Computed values

DFT (LDA) gives Li2BaMg2Si2 in R-3m an electronic density of states near the Fermi level (within about 0.2 eV) of 0.143 states/eV per atom.
DFT-PBEsol gives Pd8Te in I4/mmm (-2% uniaxial strain along [001]) (remark: without LO-TO splitting) a top zone-centre optical mode of 193 1/cm.
DFT-HSE06 predicts that Be₅Cu in F4̄3m has a lowest optical phonon frequency at Γ (imaginary shown as negative) of 245.7 1/cm.
RS-DDH gives InKO₂ in R3m (at the lattice parameters of KScO₂) a computed band-gap energy of 4.92 eV.
PET-OMat-S (machine-learned potential) predicts that Ge₂Sn in P3̄m1 (biaxially strained by +0.5% in the (0001) plane) has an E_strain of 0.495 meV atom⁻¹ and an average in-plane stress (tensile positive) of 0.562 GPa.
DFT-PBEsol predicts that ScAlCO in R-3m has a cell volume per atom of 11.5 Å³ per atom. In the lab, it shows a volume of 11.55 Å³/atom (293 K, diffraction).
DFT-r2SCAN predicts that ordered Sn₀.₂Ge₀.₈S₀.₂Se₀.₈ in R3m (uniaxial [0001] strain of -3%, laterally clamped) has a computed minimum direct band gap of 0.470 eV.
DFT-PBEsol predicts that C₂Ge₂Mo₃Ti in P3m1 (at the lattice parameters of Nb₃TiC₂Ge₂) (remark: doubtful) has an electronic density of states near the Fermi level (within about 0.2 eV) of 0.459 states/eV per atom.
DFT-r2SCAN gives zinc-blende ZnO (-0.8% strain applied along the [110] axis) a cell volume per atom of 11.8 Å³ per atom. Measurements on unstrained ZnO (P63mc) find a volume of 11.80 Å³/atom (diffraction).
DFT-r2SCAN gives As₄Hf₃ScTi₄ in I4mm (remark: without LO-TO splitting) a top zone-centre optical mode of 372 1/cm.
PET-OMAD-S (machine-learned potential) predicts that LaCd2 in P6/mmm has a heat of formation of -0.38 eV/atom.
WC predicts that ordered Al₀.₅Ga₀.₅ in P6̄m2 (remark: doubtful) has a Fermi velocity averaged over the Fermi surface of 14.86 10⁵ m/s.
DFT-HSE06 predicts that ordered CdS₀.₄Se₀.₄Te₀.₂ in R3m has a computed minimum direct band gap of 0.757 eV.
r²SCAN-L predicts that HfK₂O₆Te in Fm3̄m (uniaxial [001] strain of +2.4%, laterally clamped) has a computed minimum direct band gap of 2.435 eV.
BLYP predicts that AlNi₂ in I4/mmm has a cell volume per atom of 12.1 Å³ per atom.
TASK gives ordered TiTa₀.₅Nb₁.₅ in P3m1 an electronic density of states near the Fermi level (within about 0.2 eV) of 1.230 states/eV per atom.
rVV10 gives SrLa2O4 in C2/m a computed minimum direct band gap of 2.184 eV.
DFT-PBEsol gives ordered Hf₀.₅Zr₀.₅Mo in Fm3̄m a lowest optical phonon frequency at Γ (imaginary shown as negative) of 112.6 1/cm.
DFT-PBEsol predicts that O₆Rb₄SSe in P3m1 (remark: doubtful) has a directionally averaged hole effective mass (harmonic mean) of 4.725 m_e.
MS2 predicts that Ba₂CInSr in P4/mmm (remark: doubtful: it includes the strain energy of another functional's geometry) has a heat of formation of 0.22 eV/atom.
DFT-HSE06 gives MnO₆SnSr₂ in I4/m (biaxially strained by -1.2% in the (001) plane) (remark: without LO-TO splitting) a top zone-centre optical mode of 815 1/cm.
DFT-r2SCAN gives GePtSrZn₂ in I4mm a ρ of 8.132 g/cm^3, a ⟨d_NN⟩ of 2.678 Å, an a of 4.342 Å, a length of lattice vector c of 10.53 Å and a mean bond length between the Zn site and its 8 nearest neighbours of 2.827 Å.
DFT-PBEsol predicts that SrOs2O6 in P-31m has a bulk elastic modulus of 100 GPa.
MS-B86bl predicts that AuInSe₄ in C2/m has an electronic density of states near the Fermi level (within about 0.2 eV) of 0.196 states/eV per atom.
DFT-PBEsol gives SrInAlGe2 in P3m1 an a of 4.357 Å, a length of lattice vector c of 7.425 Å, a ρ of 5.097 g/cm^3 and a ⟨d_NN⟩ of 2.746 Å.
DFT-r2SCAN gives Sn2Cd3S2Te3 in R-3m (remark: doubtful: the cell's symmetry or starting geometry may have kept it from a lower structure) a cell volume per atom of 26.5 Å³ per atom.
DFT-PBEsol gives In₃Ti in I4/mmm a heat of formation of -0.11 eV/atom.
B1WC predicts that Cs₃PS₃ in R3m has a computed minimum direct band gap of 3.527 eV.
MACE-MPA-0 (machine-learned potential) gives AlHfNSc₂ in P4/mmm (remark: without LO-TO splitting) a top zone-centre optical mode of 443 1/cm.
DFT-r2SCAN predicts that BaCdSr₂ in I4/mmm (at the lattice parameters of BaSr₂Zn) has a lowest optical phonon frequency at Γ (imaginary shown as negative) of 42.67 1/cm.
DFT (LDA) predicts that Cl₆Pb₂Sn in R3̄m has an elastic stiffness coefficient c13 of 20.97 GPa, an elastic stiffness coefficient c33 of 22.12 GPa, an elastic stiffness coefficient c44 of 12.96 GPa and a Poisson's ratio (Voigt–Reuss–Hill average) of 0.330.
DFT-r2SCAN predicts that HfSiO4 in I41/amd has an average lattice thermal conductivity at room temperature of 20.18 W m⁻¹ K⁻¹, a κ_L perpendicular to c at room temperature of 19.55 W m⁻¹ K⁻¹, a c-axis lattice thermal conductivity at room temperature of 21.43 W m⁻¹ K⁻¹ and an isotropic average of the lattice thermal conductivity tensor at room temperature in the absence of isotopic disorder of 20.32 W m⁻¹ K⁻¹. In the lab, it shows a thermal conductivity of 11 W/(m K) (polycrystal, 295 K).